SCAN run on Ru2Nb3O10 (P42/mnm) (remark: the magnetic order is undecided) finished: magnetic moment = 0.07 μB/atom
DFT (r2SCAN) run on Hf2Sc2N3 (#166) finished: K_0 = 198 GPa
r²SCAN+rVV10 run on WZ AlAs finished: cell volume per atom = 22.7 Å3/atom [experimental value: AlAs (F-43m): volume = 22.67 Å³/atom (diffraction)]
DFT (r2SCAN) run on Rh3SrO6 (#11) finished: K_0 = 98 GPa
r²SCAN, against HSE06's band edges run on SnSi2O5 (#52), N_O center finished: donor level below the CBM = 3.28 eV, E_A − E_V = 1.46 eV, N defect level depth (deepest level) = 1.46 eV
derived from the study of a defect (r²SCAN, against HSE06's band edges), and from the study of self-trapping (r²SCAN, with the carrier's self-interaction removed) run on SrTm2O4 (Cmcm) finished: hole-to-proton replacement energy = -1.53 eV
DFT (r2SCAN) run on CdGeN2 (#122) finished: cell volume per atom = 13.1 Å3/atom
DFT (r2SCAN) run on Nb7LiO12 (#14) finished: shear modulus = 60 GPa, Young's modulus of elasticity = 160 GPa
r²SCAN+D4 run on HfPo2 (#186) finished: K_0 = 23 GPa
r²SCAN+rVV10 run on Ag2S (Cmcm) finished: cell volume per atom = 19.4 Å3/atom [experimental value: Ag2S (P21/c): volume = 17.97 Å³/atom (diffraction)]
DFT (r2SCAN) run on TiNiZn2 (F-43m), (331) surface, no spin finished: surface formation energy = 1.88 J/m^2
DFT (r2SCAN) run on RbCuC2 (P4/mmm) finished: cell volume per atom = 24.9 Å3/atom [experimental value: volume = 24.47 Å³/atom (diffraction)]
r²SCAN+rVV10 run on Cd6Hg3Li2GeTe4Se8 (#81) finished: cell volume per atom = 29.1 Å3/atom
DFT (r2SCAN) run on Mo2ThO8 (#87) finished: ρ_calc = 4.51 g/cm^3, formation energy with respect to competing phases = 8 meV atom⁻¹, atomisation energy per atom = 6.33 eV atom⁻¹ [experimental value: Mo2ThO8 (β (orthorhombic, low-temperature), Pbca): density = 5.01 g/cm³]
DFT (r2SCAN) run on MnP-type WP (#62), (101) surface finished: molecular H2O adsorption energy (DFT, r2SCAN) = -0.77 eV
DFT (r2SCAN) run on MgLi2SiTe3Se (#33) finished: ΔH_f = -0.83 eV atom⁻¹
HSE06, as a correction to r²SCAN+rVV10 run on ReSbSiO8 (#20), (010) surface finished: HSE06 ionization potential = 9.20 eV, HSE06 electron affinity of the most stable surface = 5.16 eV
DFT (r2SCAN) run on Hf3ScKN5 (#160) finished: ρ_calc = 8.89 g/cm^3, formation energy with respect to competing phases = 20 meV atom⁻¹, atomisation energy per atom = 6.58 eV atom⁻¹, density of states at the Fermi level = 0.11 per eV per atom
r²SCAN+D4 run on CuBiS2 (#62) finished: mean specific surface energy of the Wulff polyhedron = 0.47 J/m^2, percentage area of the main crystallographic form in the equilibrium habit = 26 %, Wulff shape flatness = 1.16, elongation of the Wulff shape = 1.12, sphericity (Wulff construction) = 0.93, ΔE_f (5 nm particle) = -0.288 eV atom⁻¹
DFT (r2SCAN) run on β-MoSi2 (#180) finished: cell volume per atom = 13.3 Å3/atom [experimental value: MoSi2 (I4/mmm): volume = 13.42 Å³/atom (diffraction)]
r²SCAN+U run on V3La4SiO16 (#1) finished: computed smallest direct band-gap energy E_g,dir = 0.42 eV
DFT (r2SCAN) run on Pt2CuO3 (#40) finished: ρ_calc = 11.41 g/cm^3, formation energy with respect to competing phases = 27 meV atom⁻¹, atomisation energy per atom = 4.55 eV atom⁻¹
DFT (r2SCAN) run on GaYbCsSe3 (#63) (remark: the magnetic order is undecided) finished: largest atom-resolved magnetic moment = 0.21 Bohr magnetons, magnetic polarization J = 0.01 T, unsigned degree of spin polarisation at E_F = 82 %, ferromagnetic stabilization energy relative to the lowest competing magnetic order = 0.0 meV per magnetic atom
DFT (r2SCAN) run on AlCsS2 (#15) finished: ρ_calc = 2.97 g/cm^3, formation energy with respect to competing phases = -80 meV atom⁻¹, atomisation energy per atom = 4.10 eV atom⁻¹
DFT (r2SCAN) run on Li4Mg24Zn8Hf3O40 (P1) finished: ρ_calc = 5.06 g/cm^3, formation energy with respect to competing phases = 97 meV atom⁻¹, atomisation energy per atom = 5.07 eV atom⁻¹
DFT (r2SCAN) run on La2O2(O2) (C2/m) finished: cell volume per atom = 15.5 Å3/atom
r²SCAN+rVV10 run on Sc8Pb2N7 (#194), (0001) surface finished: surface formation energy = 0.28 J/m^2
RPBE run on AlAu8Ag2 (#12) finished: DFT-RPBE CO adsorption energy = -0.13 eV, DFT-RPBE COOH adsorption energy = 0.00 eV, CO adsorption energy minus COOH adsorption energy using the RPBE functional = -0.14 eV
DFT (r2SCAN) run on Ca4Sb3 (#220), (310) surface finished: surface formation energy = 0.62 J/m^2
DFT (r2SCAN) run on Nb2Hf4Ba7O19 (#139) finished: cell volume per atom = 14.8 Å3/atom
DFT (r2SCAN) run on OsSi2P4 (#1), (1-10) surface (remark: may be polar) finished: surface formation energy = 1.34 J/m^2
r²SCAN+U run on Ti11NiO24 (#65) finished: ΔH_f = -3.05 eV atom⁻¹